| compound | space group | system | method | result | lab value |
|---|---|---|---|---|---|
| Ca2Mg6N6Sr | No. 162 | - | M06 | calculated bandgap 3.85 eV | - |
| AlB2GaP4 | No. 6 | - | GAM | volume 15.9 Å³ per atom | - |
| Ag2AlLi | No. 225 | - | PET-OMat-S (machine-learned potential) | volume 15.9 Å³ per atom | volume = 15.74 Å³/atom (diffraction) |
| N4Sc3Zr | No. 65 | using the Sc3TiN4 cell parameters | WC | DOS within ~0.2 eV of EF 0.140 states/eV per atom | - |